DFT results

We ran r2SCAN+rVV10 on monoclinic C12H8Cl2N2 (P21/c) and found that its first-order pressure coefficient of the electronic gap is -47.0 meV/GPa, its calculated hydrostatic deformation potential of the gap (dE_g/dlnV) is 0.55 eV, its calculated rate of change of the minimum vertical gap with the natural logarithm of volume is 0.44 eV and its K is 11.6 GPa. We ran r2SCAN+rVV10 on Sc2SnSe4 (C2/m) and found that its first-order pressure coefficient of the electronic gap is -70.6 meV/GPa, its calculated hydrostatic deformation potential of the gap (dE_g/dlnV) is 3.53 eV, its calculated rate of change of the minimum vertical gap with the natural logarithm of volume is 3.69 eV and its K is 50.0 GPa. When tetragonal ZrAg2F6 (P42/mnm) is calculated with r2SCAN meta-GGA, the first-order pressure coefficient of the electronic gap is -42.4 meV/GPa, the calculated hydrostatic deformation potential of the gap (dE_g/dlnV) is 2.02 eV, the calculated rate of change of the minimum vertical gap with the natural logarithm of volume is 2.02 eV and the K is 47.6 GPa. We ran r2SCAN meta-GGA on monoclinic KAuN12 (C2/c) and found that its first-order pressure coefficient of the electronic gap is -58.4 meV/GPa, its calculated hydrostatic deformation potential of the gap (dE_g/dlnV) is 0.79 eV, its calculated rate of change of the minimum vertical gap with the natural logarithm of volume is 0.38 eV and its K is 13.5 GPa. When SrCo2(AsO4)2 (P-1) is calculated with r2SCAN+U, the first-order pressure coefficient of the electronic gap is 8.8 meV/GPa, the calculated hydrostatic deformation potential of the gap (dE_g/dlnV) is -0.59 eV, the calculated rate of change of the minimum vertical gap with the natural logarithm of volume is -0.46 eV, the slope of ln(magnetic moment) vs. ln(volume) is 0.05 and the K is 67.3 GPa. We ran r2SCAN meta-GGA on tetragonal CdCuAgSiSe4 (I-4) and found that its first-order pressure coefficient of the electronic gap is 52.3 meV/GPa, its calculated hydrostatic deformation potential of the gap (dE_g/dlnV) is -3.18 eV, its calculated rate of change of the minimum vertical gap with the natural logarithm of volume is -3.18 eV and its K is 60.8 GPa. We ran r2SCAN meta-GGA on monoclinic MgAlO5P (P21/c) and found that its first-order pressure coefficient of the electronic gap is 44.6 meV/GPa, its calculated hydrostatic deformation potential of the gap (dE_g/dlnV) is -4.66 eV, its calculated rate of change of the minimum vertical gap with the natural logarithm of volume is -4.78 eV and its K is 104 GPa. When 15R-MnBaO3 (R-3m) is calculated with r2SCAN+U, the first-order pressure coefficient of the electronic gap is 31.3 meV/GPa, the calculated hydrostatic deformation potential of the gap (dE_g/dlnV) is -3.37 eV, the calculated rate of change of the minimum vertical gap with the natural logarithm of volume is -2.81 eV, the slope of ln(magnetic moment) vs. ln(volume) is 0.37 and the K is 108 GPa. When CsBaAsS4 (Pnma) is calculated with r2SCAN+rVV10, the first-order pressure coefficient of the electronic gap is -88.4 meV/GPa, the calculated hydrostatic deformation potential of the gap (dE_g/dlnV) is 2.14 eV, the calculated rate of change of the minimum vertical gap with the natural logarithm of volume is 2.16 eV and the K is 24.2 GPa. We ran r2SCAN+rVV10 on tetragonal BeMgTe2 (I-42d) and found that its first-order pressure coefficient of the electronic gap is -60.7 meV/GPa, its calculated hydrostatic deformation potential of the gap (dE_g/dlnV) is 2.93 eV, its calculated rate of change of the minimum vertical gap with the natural logarithm of volume is 2.93 eV and its K is 48.2 GPa. When rhombohedral Ga2MgTe4 (R-3m) is calculated with r2SCAN+rVV10, the first-order pressure coefficient of the electronic gap is 65.6 meV/GPa, the calculated hydrostatic deformation potential of the gap (dE_g/dlnV) is -1.84 eV, the calculated rate of change of the minimum vertical gap with the natural logarithm of volume is -1.80 eV and the K is 28.1 GPa. We ran r2SCAN meta-GGA on monoclinic V2Cu3O8 (P21/c) and found that its first-order pressure coefficient of the electronic gap is -3.9 meV/GPa, its calculated hydrostatic deformation potential of the gap (dE_g/dlnV) is 0.22 eV, its calculated rate of change of the minimum vertical gap with the natural logarithm of volume is 0.48 eV, its slope of ln(magnetic moment) vs. ln(volume) is 0.10 and its K is 57.8 GPa. Measurements on V2Cu3O8 (phase not stated) find a bulk modulus of 52 GPa. When orthorhombic BaO3 (Aea2) is calculated with r2SCAN meta-GGA, the first-order pressure coefficient of the electronic gap is 78.7 meV/GPa, the calculated hydrostatic deformation potential of the gap (dE_g/dlnV) is -3.86 eV, the calculated rate of change of the minimum vertical gap with the natural logarithm of volume is -3.86 eV and the K is 49.1 GPa. When LaSe2 (Pma2) is calculated with r2SCAN+rVV10, the first-order pressure coefficient of the electronic gap is -51.6 meV/GPa, the calculated hydrostatic deformation potential of the gap (dE_g/dlnV) is 3.62 eV, the calculated rate of change of the minimum vertical gap with the natural logarithm of volume is 3.10 eV and the K is 70.2 GPa. When monoclinic Mo3Y2O12 (C2/c) is calculated with r2SCAN meta-GGA, the first-order pressure coefficient of the electronic gap is 28.6 meV/GPa, the calculated hydrostatic deformation potential of the gap (dE_g/dlnV) is -2.22 eV, the calculated rate of change of the minimum vertical gap with the natural logarithm of volume is -1.90 eV and the K is 77.6 GPa. When 6H-MnSrO3 is calculated with r2SCAN+U, the first-order pressure coefficient of the electronic gap is 23.0 meV/GPa, the calculated hydrostatic deformation potential of the gap (dE_g/dlnV) is -3.59 eV, the calculated rate of change of the minimum vertical gap with the natural logarithm of volume is -3.59 eV, the slope of ln(magnetic moment) vs. ln(volume) is 0.43 and the K is 156 GPa. In the lab, it shows a bulk modulus of 143.7 GPa (6-layer polytype, powder, synchrotron XRD in diamond anvil cell). We ran r2SCAN meta-GGA on triclinic Hf2ON2 (P1) and found that its first-order pressure coefficient of the electronic gap is -6.3 meV/GPa, its calculated hydrostatic deformation potential of the gap (dE_g/dlnV) is 1.42 eV, its calculated rate of change of the minimum vertical gap with the natural logarithm of volume is 1.07 eV and its K is 225 GPa. When demicheleite-(Cl) (BiSCl) is calculated with r2SCAN+rVV10, the first-order pressure coefficient of the electronic gap is -74.8 meV/GPa, the calculated hydrostatic deformation potential of the gap (dE_g/dlnV) is 1.84 eV, the calculated rate of change of the minimum vertical gap with the natural logarithm of volume is 1.70 eV and the K is 24.5 GPa. We ran r2SCAN meta-GGA on GaN (P42/mnm) and found that its first-order pressure coefficient of the electronic gap is 33.9 meV/GPa, its calculated hydrostatic deformation potential of the gap (dE_g/dlnV) is -6.20 eV, its calculated rate of change of the minimum vertical gap with the natural logarithm of volume is -6.15 eV and its K is 183 GPa. Experiment gives GaN (P63mc) a pressure slope of the gap of 40 meV/GPa. Experiment gives GaN (wurtzite, P63mc) a bulk modulus of 195 GPa. When monoclinic C5H11NNiO7S (P21) is calculated with r2SCAN+rVV10, the first-order pressure coefficient of the electronic gap is 40.5 meV/GPa, the calculated hydrostatic deformation potential of the gap (dE_g/dlnV) is -1.04 eV, the calculated rate of change of the minimum vertical gap with the natural logarithm of volume is -1.19 eV, the slope of ln(magnetic moment) vs. ln(volume) is -0.02 and the K is 25.8 GPa. When monoclinic MgNaBO3 (C2/c) is calculated with r2SCAN meta-GGA, the first-order pressure coefficient of the electronic gap is 88.7 meV/GPa, the calculated hydrostatic deformation potential of the gap (dE_g/dlnV) is -8.36 eV, the calculated rate of change of the minimum vertical gap with the natural logarithm of volume is -8.36 eV and the K is 94.2 GPa. We ran r2SCAN meta-GGA on hexagonal GaYO3 (P63cm) and found that its first-order pressure coefficient of the electronic gap is 34.6 meV/GPa, its calculated hydrostatic deformation potential of the gap (dE_g/dlnV) is -5.89 eV, its calculated rate of change of the minimum vertical gap with the natural logarithm of volume is -6.17 eV and its K is 171 GPa. We ran r2SCAN+U on Ca2CoScO6 (P21/c) and found that its first-order pressure coefficient of the electronic gap is 1.8 meV/GPa, its calculated hydrostatic deformation potential of the gap (dE_g/dlnV) is -0.29 eV, its calculated rate of change of the minimum vertical gap with the natural logarithm of volume is -0.29 eV, its slope of ln(magnetic moment) vs. ln(volume) is 0.92 and its K is 166 GPa. We ran r2SCAN meta-GGA on orthorhombic BeZnS2 (Pna21) and found that its first-order pressure coefficient of the electronic gap is -0.8 meV/GPa, its calculated hydrostatic deformation potential of the gap (dE_g/dlnV) is 0.07 eV and its K is 87.2 GPa.